Calculated properties

formula & space group & functional & remark & highest zone-center phonon frequency [cm-1] & experiment \\
\hline
Ba3GeS5 & I4/mcm & r2SCAN+rVV10 & without LO-TO splitting & 421 & - \\
cubic K2SiF6 & Fm-3m & r²SCAN & without LO-TO splitting & 732 & highest zone-centre phonon 722 cm⁻¹ (cubic, powder, infrared and INS) \\